First-principles data

compound; space group; system; method; remark; result; measured
Li-Au-Ga compound LiAuGa₂; Fm3̄m; -; DFT (r2SCAN); -; "elastic constant C44 38.56 GPa; Poisson's ratio (Hill average) 0.421"; -
HfSiP2I2; Pm; at 0.5 GPa; rev-vdW-DF2; -; volume 27.2 Å³/atom; -
TaSbO₅; Amm2; -; DFT-PBEsol; -; "lattice constant a 3.841 Å; lattice constant b 3.863 Å; lattice constant c 13.03 Å; density 6.575 g/cm³; mean distance to the nearest neighbour 1.929 Å; shortest distance from O to its first shell of neighbours 1.863 Å"; -
YGa₅N₆ (yttrium gallium nitride); P2/m; -; PET-OMAD-S (machine-learned potential); -; lowest optical phonon at the zone centre (negative if imaginary) -53.53 cm⁻¹; -
Bi₃SbTe₆; R3m; -; SCAN; doubtful: it includes the strain energy of another functional's geometry; formation energy -0.14 eV/atom; -
LiBiO₂ (lithium bismuth oxide); P4mm; biaxial ε∥ = +3%, (100) plane; MACE-MPA-0+D3(BJ) (machine-learned potential); -; volume 14.6 Å³/atom; unstrained LiBiO2 (Ibam): volume 14.51 Å³/atom (diffraction)
STO; P4mm; biaxial ε∥ = +1.6%, (001) plane; MACE-MPA-0 (machine-learned potential); doubtful: the cell's symmetry or starting geometry may have kept it from a lower structure; lowest optical phonon at the zone centre (negative if imaginary) -188.5 cm⁻¹; -
fluorite HfH2; Fm-3m; -; DFT-PBE; -; formation energy -0.46 eV/atom; HfH2 (I4/mmm): formation enthalpy -132 kJ/mol, or -0.456 eV/atom